Simulation summary

With PBEsol, we obtain for Ga₂AlP₂As in Cm (ε_[100] = +0.8%, uniaxial) (remark: doubtful) a low-frequency dielectric constant of 12.7.
With PBEsol, we obtain for SrBiAsO₆ in P312 a low-frequency dielectric constant of 11.9.
Calculations on YAl₃O₆ in R3̄ with r2SCAN+D3(BJ)-ATM yield a low-frequency dielectric constant of 12.8.
With PBEsol, we obtain for Gd2S3-type Sc₂O₃ in Pnma a low-frequency dielectric constant of 29.1. In experiments on Sc2O3 (phase not stated), the static permittivity is 14 (single crystal, 298 K, 50 Hz to 50 kHz).
With r2SCAN, we obtain for Rb2CdF4 in I4/mmm (+1.6% biaxial strain in the (001) plane, other dimensions held) a low-frequency dielectric constant of 13.4.
Calculations on Cs2Rb2MgCd3P4 in Fmm2 with r2SCAN (remark: doubtful) yield a low-frequency dielectric constant of 13.5.
With PBEsol, we obtain for LiICl₂ in P6₃/mmc (remark: doubtful) a low-frequency dielectric constant of 12.4.
With r2SCAN, we obtain for Mg3ZnS2Se2 in R3m a low-frequency dielectric constant of 7.3.
Calculations on FrNa₂AsO₄ in I4̄2m with r2SCAN yield a low-frequency dielectric constant of 6.8.
With PBEsol, we obtain for Ag₂CdI₄ in I4̄2m ((100)-plane biaxial strain: +2.4%) a low-frequency dielectric constant of 6.9.
Calculations on GaSiO3 in P-31m (+2.25% shear strain between [0001] and [11-20]) with PBEsol yield a low-frequency dielectric constant of 8.3.
With PBEsol, we obtain for NaAuC2 in P-6m2 a low-frequency dielectric constant of 6.5.
Calculations on chalcopyrite LiInTe₂ in I4̄2d (under biaxial strain of +2.4% in the (110) plane, other dimensions fixed) with PBEsol yield a low-frequency dielectric constant of 10.2. In experiments on unstrained LiInTe2 (tetragonal, I-42d), the static permittivity is 7.9.
With PBEsol, we obtain for NaMg₂Cd₂P₃ in R3̄m (remark: doubtful) a low-frequency dielectric constant of 21.0.
With r2SCAN, we obtain for Sb2InGaS6 in R3 a low-frequency dielectric constant of 27.4.
With r2SCAN+D3(BJ)-ATM, we obtain for ScAl₃N₄ in R3m a low-frequency dielectric constant of 9.4. In experiments on Al0.75Sc0.25N (wurtzite, P63mc), the static permittivity is 12.5 (film, along c, impedance spectroscopy).